Calculated properties

Cs2NiAs2 (space group Cmcm) was studied in HSE06, where its calculated minimum vertical gap between the valence and conduction bands equals 1.82 eV and its bandgap calculated with spin–orbit coupling (SOC) equals 1.57 eV.

Within HSE06, Rb$_{3}$CoO$_{2}$ (space group Pnma) is found to have a calculated minimum vertical gap between the valence and conduction bands of 2.75 eV.

RhNbO$_{4}$ (space group P$\bar{4}$2$_{1}$m) was studied in HSEsol, where its calculated minimum vertical gap between the valence and conduction bands equals 2.87 eV, its bandgap calculated with spin–orbit coupling (SOC) equals 2.72 eV, its D$_{calc}$ equals 6.65 g/cm3 and its ΔE vs. competing phases equals -42 meV/atom.

KBiScOsO6 (space group R3) was studied in HSE06, where its calculated minimum vertical gap between the valence and conduction bands equals 2.30 eV, its D$_{calc}$ equals 7.29 g/cm3 and its ΔE vs. competing phases equals 22 meV/atom.

Within r²SCAN+U, SrMnWO$_{6}$ (space group Pna2$_{1}$) is found to have a calculated minimum vertical gap between the valence and conduction bands of 2.04 eV.

ZnVN2 (space group Pna21) was studied in r²SCANh, where its calculated minimum vertical gap between the valence and conduction bands equals 0.61 eV, its D$_{calc}$ equals 5.21 g/cm3 and its ΔE vs. competing phases equals 83 meV/atom.

Ag2Ta2Se5 (space group P21/m) was studied in r²SCAN+rVV10, where its calculated minimum vertical gap between the valence and conduction bands equals 0.22 eV.

Be$_{3}$P$_{2}$ (space group P4$_{2}$/nmc) was studied in r2SCAN, where its calculated minimum vertical gap between the valence and conduction bands equals 1.13 eV.

Within HSE06, TlVF$_{3}$ (space group P6$_{3}$mc) is found to have a calculated minimum vertical gap between the valence and conduction bands of 2.89 eV.

When ZrO2 (monoclinic, P21/c) is measured, the smallest direct gap is 5.3 eV (electron energy loss spectroscopy) and the density is 5.83 g/cm³ (theoretical (fully dense)). rutile-type ZrO$_{2}$ was studied in HSE06, where its calculated minimum vertical gap between the valence and conduction bands equals 5.28 eV and its D$_{calc}$ equals 5.35 g/cm3.

wurtzite Ge$_{0.5}$Si$_{0.5}$ was studied in r2SCAN, where its calculated minimum vertical gap between the valence and conduction bands equals 0.79 eV.

Within r2SCAN, YZn$_{2}$MoO$_{6}$ (space group Pca2$_{1}$) is found to have a calculated minimum vertical gap between the valence and conduction bands of 0.95 eV.

Li$_{5}$BO$_{4}$ (space group Pbca) was studied in HSE06, where its calculated minimum vertical gap between the valence and conduction bands equals 7.55 eV.

HgTeS$_{3}$ (space group P2$_{1}$) was studied in HSE06, where its calculated minimum vertical gap between the valence and conduction bands equals 2.36 eV and its bandgap calculated with spin–orbit coupling (SOC) equals 2.24 eV.

Zr$_{3}$P$_{6}$O$_{17}$F$_{8}$ (space group P2$_{1}$/m) was studied in HSE06, where its calculated minimum vertical gap between the valence and conduction bands equals 6.06 eV.

Within HSE06, MgTiO$_{2}$ (space group P$\bar{1}$) is found to have a calculated minimum vertical gap between the valence and conduction bands of 1.61 eV, a D$_{calc}$ of 4.48 g/cm3 and a ΔE vs. competing phases of 127 meV/atom.

ordered InTe$_{0.5}$S$_{2.5}$ (space group P$\bar{1}$) was studied in r²SCAN+rVV10, where its calculated minimum vertical gap between the valence and conduction bands equals 1.51 eV.

Ag(BF$_{4}$)F (space group P4/n) was studied in HSE06, where its calculated minimum vertical gap between the valence and conduction bands equals 2.89 eV.

Sc$_{3}$AsSe$_{6}$ (space group P6$_{3}$/mcm) was studied in r²SCAN+rVV10, where its calculated minimum vertical gap between the valence and conduction bands equals 1.32 eV.

Within HSE06, Cs$_{2}$AuBi (space group P2$_{1}$/m) is found to have a calculated minimum vertical gap between the valence and conduction bands of 1.14 eV.

TlLaO$_{3}$ (space group P6$_{3}$/mmc) was studied in HSE06, where its calculated minimum vertical gap between the valence and conduction bands equals 2.98 eV, its D$_{calc}$ equals 7.94 g/cm3 and its ΔE vs. competing phases equals -31 meV/atom.

When HfO2 (monoclinic, P21/c) is measured, the smallest direct gap is 5.61 eV (powder, 300 K, diffuse reflectance). Within r2SCAN, HfO2 (space group P42/nmc) is found to have a calculated minimum vertical gap between the valence and conduction bands of 5.33 eV.

LiCuTe (space group F$\bar{4}$3m) was studied in HSEsol, where its calculated minimum vertical gap between the valence and conduction bands equals 2.16 eV and its D$_{calc}$ equals 5.58 g/cm3.

RaRhCuH6 (space group P312) was studied in r2SCAN, where its calculated minimum vertical gap between the valence and conduction bands equals 1.33 eV.